First-principles data

| Formula | Symmetry | System | Functional | Remark | Result | experimental value |
|---|---|---|---|---|---|---|
| Cd2Be2SeTe3 | P3m1, #156 | - | SCAN+rVV10 | - | electron effective mass m* 0.17 m_0 | - |
| Co5Cu | P2/m | - | TPSS | - | electronic DOS in a window of about ±0.2 eV centered on the Fermi energy 0.977 states/eV per atom; electron spin polarization in an energy window around E_F -68.98 %; largest atomic spin magnetic moment 1.645 μ_B | - |
| K2TeBrCl5 | I4mm | +2.4% uniaxial strain along [100], other dimensions held | HSE06 | doubtful: this method may have relaxed the cell to another structure than the given one | computed E_g 3.2 eV | - |
| Sc2O3 | Pbca, #61 | - | GW (G₀W₀@PBE) | - | computed E_g 6.1 eV | Sc2O3 (Ia-3): band gap = 6.0 eV (approximate) |
| SnSe2 | P21/c | - | HSE06+D3 | - | D_calc 4.570 g/cm³; mean NN distance 2.539 Å; lattice parameter along the a axis 6.566 Å; lattice constant b 18.62 Å; cell length c 6.703 Å; β (conventional cell) 101.0 deg | SnSe2 (trigonal, P-3m1): density = 6.01 g/cm³ |
| ordered Bi2S1.5Te1.5 | Cm, #8 | -1.5% equibiaxial strain in (0001) | rev-vdW-DF2 | doubtful: it relaxed to a cell whose proportions differ from the given one's by over 8% | computed minimum direct band gap 0.368 eV | unstrained Bi2S1.5Te1.5 (alloy, R-3m): band gap = 0.2 eV (ARPES at 10-80 K) |
| Cu2InBSe4 | C2 | - | HSE06 | - | median optical excitation energy 5.639 eV | - |
| Rb5CuAs2 | R-3m, #166 | - | r²SCAN | - | hole effective mass (harmonic mean over directions) 1.304 m_0 | - |
| ordered Ba0.5Ca0.5Pb2 | Pnma, #62 | - | HSE06 | - | volume 34 Å3/atom | - |
| Al5P4Sb | R3m | +1.5% uniaxial strain along [0001], other dimensions held | HSE06 | - | mean NN distance 2.411 Å; minimum first-shell coordination distance d_min of P 2.385 Å; largest P–ligand distance in the first coordination shell 2.414 Å | - |
| Li2ZnSiTe4 | P1, #1 | - | SevenNet-0 (machine-learned potential) | - | volume 29 Å3/atom | - |
| ZrPt5Ag2 | I4/mmm | on the lattice of ZrPt5Cu2 | EAM (force field) | - | second-order elastic constant C44 109.4 GPa; Voigt-Reuss-Hill Poisson ratio ν_VRH 0.402; aggregate compressional wave velocity V_P 4.500 km s⁻¹; transverse acoustic velocity v_T in polycrystalline form 1.825 km s⁻¹; Debye characteristic temperature from elastic data 250.2 K | - |
| Fe2CoPt3 | Cmmm, #65 | at a pressure of 20 GPa | PBEsol | - | electronic DOS in a window of about ±0.4 eV centered on the Fermi energy 0.961 states/eV per atom; electron spin polarization in an energy window around E_F -29.61 %; largest atomic spin magnetic moment 2.818 μ_B | - |
| Hf5N4 | I4/m | - | SCAN+rVV10 | - | electronic DOS in a window of about ±0.2 eV centered on the Fermi energy 0.402 states/eV per atom | - |
| SbCl5 | P21/c, #14 | - | HSE06+D3(BJ) | - | electron effective mass m* 1.06 m_0 | - |
| Ca3SiO | Imma, #74 | +1% [010] uniaxial strain | LAK | - | computed E_g 0.4 eV | unstrained Ca3SiO (Imma): band gap = 0.87 eV (powder, diffuse reflectance) |